First-principles data

CoCu, thin film exposing the (11-20) face, about 7 Å thick | PBEsol | a 4.169 Å | b 4.249 Å | avg. NN distance r_NN 2.362 Å | z_max − z_min of the atomic positions 6.146 Å
HfTiS4 in P2/m | HSEsol (remark: doubtful: the step to a band edge, which was taken from another method's bands, may not hold here) | calculated lowest direct bandgap 0.977 eV
MgZn4O5 in I-4, (100) surface, 10.8 Å film | r2SCAN | ionization energy 6.2 eV
ullmannite-type PdSbSe, neutral N_{i}, 24-atom cell, from the pure elements | r2SCAN (remark: doubtful: it includes the strain energy of another functional's geometry) | E_f 3.1 eV
NbSe2 in P63/mmc | LDA | volume per atom 20 A^3/atom [measured: volume 21.44 Å³/atom (diffraction)]
ZrTiNbN3 in Imm2 | PBE | a 3.120 Å | b 4.431 Å | lattice constant c 9.432 Å | mass per unit volume 6.979 g/cm³ | avg. NN distance r_NN 2.178 Å | min. internuclear distance 2.128 Å
ThGaSi in I-4m2, (100) surface, 4.2 Å film | r²SCAN+D3(BJ)-ATM | work function 3.6 eV
Te (tellurium), thin film exposing the (10-11) face, about 10 Å thick, with Se for the outermost Te | LDA (remark: doubtful: the gap is so narrow that the bands may be crossed or inverted) | calculated electronic band gap 0.1 eV
HfTiSe4 in P-3m1 | LDA | N(E) within ~0.4 eV of E_F 0.255 states/eV per atom
In3P2Sb in Imm2, (100) surface, 8.6 Å film | PBE (remark: doubtful: it includes the strain energy of another functional's geometry) | surface energy 0.4 J m⁻²
theta-tantalum mononitride in P-6m2, (11-20) surface, 10.3 Å film | MACE-MPA-0 (machine-learned potential) | surface energy 2.7 J m⁻²
Ge9Sn2Si in Cm | PET-OMAD-S (machine-learned potential) | shear modulus (VRH average) 33.19 GPa | isotropic Young's modulus in the Voigt–Reuss–Hill (VRH) scheme 83.85 GPa | frequency of the highest optical mode at Γ in the computed cell 367.8 1/cm | mixing enthalpy with respect to Cm Ge3Si and Cm Ge3Sn 5.144 meV atom⁻¹ | Poisson's ratio (Voigt–Reuss–Hill average) 0.263 | Vickers hardness H_V from an empirical formula 5.011 GPa
Si (silicon) in Ia-3, neutral V_{Si}, 32-atom cell, from the pure elements | r2SCAN | E_f 2.4 eV [measured: Si (Fd-3m): vacancy formation energy 3.6 eV (error 0.5 eV)]
MnP-type nickel germanide, (010) surface, 5.1 Å film | SevenNet-l3i5 (machine-learned potential) | surface energy 1.2 J m⁻²
SnSi2CGe2 in P3m1, neutral Si_{Ge} (3-fold site), under -2% of biaxial strain in the (0001) plane (on the ordered crystal's own axes), 54-atom cell, from the pure elements | PET-OMAD-S (machine-learned potential) | E_f 0.0 eV
In3GaAs3P in Amm2 | PBE+D3(BJ) | volume per atom 26 A^3/atom
SiC (silicon carbide) in Ama2, (100) surface, 8.6 Å film | AM05 | CBM depth below vacuum 4.9 eV [measured: SiC (4H, P63mc): electron affinity 3.17 eV]
tetragonal hafnium dioxide, (100) surface, 3.6 Å film | PBEsol | avg. NN distance r_NN 1.981 Å | film thickness measured between the outermost atomic centers 1.883 Å | min. internuclear distance 1.981 Å
Ga5AlP2As4 in R3, neutral V_{P} (next to 4 Ga), 24-atom cell | PBEsol | average outward displacement of the defect's nearest neighbors -0.239 Å | max. displacement of host atoms 0.466 Å
LiMnAs in P4/nmm, (100) surface, 7.6 Å film | PBEsol (remark: not the ground state) | work function 3.3 eV
HfZrS4 in P21/m, Sb substituting for Zr, 1 in 4 | r2SCAN (remark: doubtful: it includes the strain energy of another functional's geometry) | ΔE_sub 5.5 eV
InBN2 in P3m1 | LDA | volume per atom 10 A^3/atom
GeSi3 in Cmcm, B_{Si} (next to 1 Ge and 3 Si), 1 in 24 | PBE (remark: doubtful: it includes the strain energy of another functional's geometry) | ΔE_sub 0.9 eV
Si4CGe3 in Cm, (010) surface, 5.5 Å film | LDA | surface energy 1.1 J m⁻²
GeSiS4 in I-4, neutral Si_{S}, 30-atom cell | PBE | calculated widest gap in the density of states around E_F 1.261 eV | calculated energy of the lowest unoccupied state relative to the highest occupied state 1.261 eV
Au4Ag in Immm, (001) surface, 22.1 Å film | r²SCAN+D3(BJ) | N(E) within ~0.2 eV of E_F 0.255 states/eV per atom
Sc2SeTe2, sheet | HSE03 | calculated widest gap in the density of states around E_F 1.217 eV | calculated energy of the lowest unoccupied state relative to the highest occupied state 1.217 eV
ZnGeN2 (zinc germanium nitride) in R3m, (11-20) surface, 8.1 Å film | PBE | surface energy 1.1 J m⁻²
TlF3 (thallium trifluoride) in R-3c | PBE0@PBE | calculated electronic band gap 3.9 eV
LaCoSi, (100) film, about 8 Å thick (on the ordered crystal's own axes), with Ga for the outermost Si | PBEsol | avg. NN distance r_NN 2.450 Å | z_max − z_min of the atomic positions 6.474 Å | nearest-neighbor distance between a substituted site and the rest of the film 2.393 Å
SnPbSi4Ge6 in Cm, (010) surface, 12.2 Å film | PBE | work function 4.5 eV
GeSb2Se2Te2 in R3m | rev-vdW-DF2 | heat of formation -0.2 eV/atom